According to GFN1-xTB (tight binding), 413 MAX phase Ti₄AlN₃ (biaxially strained by +0.8% in the (0001) plane) has a strain energy per atom of 1.542 meV atom⁻¹ and an average in-plane stress (tensile positive) of 2.868 GPa.
According to PW91, MgCd₃S₂Se₂ [#8] (biaxially strained by -1% in the (001) plane) has a mean atomic volume of 27.0 A^3/atom.
Experimentally, ZrN (Fm-3m) has a volume of 11.99 Å³/atom (diffraction). According to revPBE, rock-salt ZrN [Fm-3m] has a mean atomic volume of 12.2 A^3/atom.
According to revPBE, PtCoGeSi [#26] (-4.5% strain along the [100] axis, no transverse cell relaxation) has a near-Fermi-level density of states (DOS, window half-width ≈ 0.2 eV) of 0.290 states/eV per atom.